W<sub>5</sub>Mo<sub>4</sub> (I4/mmm), -1% biaxial strain in the (100) plane by PET-OMAD-S (machine-learned potential) (remark: without LO-TO splitting) -> maximum zone-center phonon frequency (no LO-TO splitting) 253 cm^-1
Sc3Au2Zn (P4/mmm) by DFT (PBEsol) (remark: without LO-TO splitting) -> maximum zone-center phonon frequency (no LO-TO splitting) 235 cm^-1
In5PAs2Sb2 (R3m) by DFT (PBEsol) (remark: without LO-TO splitting) -> maximum zone-center phonon frequency (no LO-TO splitting) 294 cm^-1
Sc<sub>2</sub>GeSnO<sub>6</sub> (R3) by DFT (PBEsol) (remark: without LO-TO splitting) -> maximum zone-center phonon frequency (no LO-TO splitting) 625 cm^-1
BaBi2Al2O7 (R32), -1.5% biaxial strain in the (0001) plane by HSE06 hybrid DFT (remark: without LO-TO splitting) -> maximum zone-center phonon frequency (no LO-TO splitting) 929 cm^-1
LaAu<sub>4</sub>Zn (F-43m) by r2SCAN meta-GGA (remark: without LO-TO splitting) -> maximum zone-center phonon frequency (no LO-TO splitting) 202 cm^-1
Bi2STeBr2 (P3m1), on the lattice of Bi2STeCl2 by optPBE-vdW (remark: without LO-TO splitting) -> maximum zone-center phonon frequency (no LO-TO splitting) 238 cm^-1
B<sub>3</sub>PAsSb (Cm) by PET-OMAD-S (machine-learned potential) (remark: without LO-TO splitting) -> maximum zone-center phonon frequency (no LO-TO splitting) 757 cm^-1
Mg<sub>2</sub>HgPb (Fm-3m) by r2SCAN meta-GGA (remark: without LO-TO splitting) -> maximum zone-center phonon frequency (no LO-TO splitting) 157 cm^-1
PtB (P63/mmc) by PET-OMat-S (machine-learned potential) (remark: without LO-TO splitting) -> maximum zone-center phonon frequency (no LO-TO splitting) 793 cm^-1
hexagonal Ga<sub>2</sub>S<sub>3</sub>, +2% biaxial strain in the (11-20) plane, other dimensions held by DFT (PBEsol) (remark: without LO-TO splitting) -> maximum zone-center phonon frequency (no LO-TO splitting) 391 cm^-1 [observed: unstrained Ga2S3 (Cc): highest zone-centre phonon = 411 cm⁻¹ (powder, infrared spectroscopy)]
Pt<sub>2</sub>NiGa (P4/mmm) by MACE-MPA-0 (machine-learned potential) (remark: without LO-TO splitting) -> maximum zone-center phonon frequency (no LO-TO splitting) 207 cm^-1
Ca<sub>3</sub>ZnO<sub>4</sub> (Cmmm), -2.4% uniaxial strain along [001] by DFT (PBEsol) (remark: without LO-TO splitting) -> maximum zone-center phonon frequency (no LO-TO splitting) 522 cm^-1
L12 FePt<sub>3</sub>, +1.6% biaxial strain in the (001) plane, other dimensions held by PET-OMat-S (machine-learned potential) (remark: not the ground state; without LO-TO splitting) -> maximum zone-center phonon frequency (no LO-TO splitting) 166 cm^-1
LiCuSc<sub>2</sub>Te<sub>4</sub> (I-42m) by optB88-vdW (remark: without LO-TO splitting) -> maximum zone-center phonon frequency (no LO-TO splitting) 299 cm^-1
Ba3Mg3Sb2AsH3 (R3) by r2SCAN meta-GGA (remark: without LO-TO splitting) -> maximum zone-center phonon frequency (no LO-TO splitting) 1043 cm^-1
Au<sub>2</sub>AgZn (P4/mmm) by HSE06 hybrid DFT (remark: without LO-TO splitting) -> maximum zone-center phonon frequency (no LO-TO splitting) 166 cm^-1
Ti<sub>2</sub>Se (P6<sub>3</sub>/mmc), -2.4% biaxial strain in the (0001) plane by DFT (PBEsol) (remark: without LO-TO splitting) -> maximum zone-center phonon frequency (no LO-TO splitting) 334 cm^-1
TiPt<sub>5</sub> (Cmmm) by DFT (PBEsol) (remark: without LO-TO splitting) -> maximum zone-center phonon frequency (no LO-TO splitting) 234 cm^-1
half-Heusler TiCoAs by DFT (PBEsol) (remark: without LO-TO splitting) -> maximum zone-center phonon frequency (no LO-TO splitting) 294 cm^-1
KTlAgTaSe4 (I222) by r2SCAN meta-GGA (remark: without LO-TO splitting) -> maximum zone-center phonon frequency (no LO-TO splitting) 267 cm^-1
TaPt<sub>6</sub>Si<sub>4</sub> (P-6m2) by PET-OMat-S (machine-learned potential) (remark: without LO-TO splitting) -> maximum zone-center phonon frequency (no LO-TO splitting) 453 cm^-1
TlMgAlCl<sub>6</sub> (P312) by DFT (PBEsol) (remark: without LO-TO splitting) -> maximum zone-center phonon frequency (no LO-TO splitting) 377 cm^-1
ZnHfO<sub>3</sub> (R3c), on the lattice of ZnGeO3 by r2SCAN meta-GGA (remark: without LO-TO splitting) -> maximum zone-center phonon frequency (no LO-TO splitting) 888 cm^-1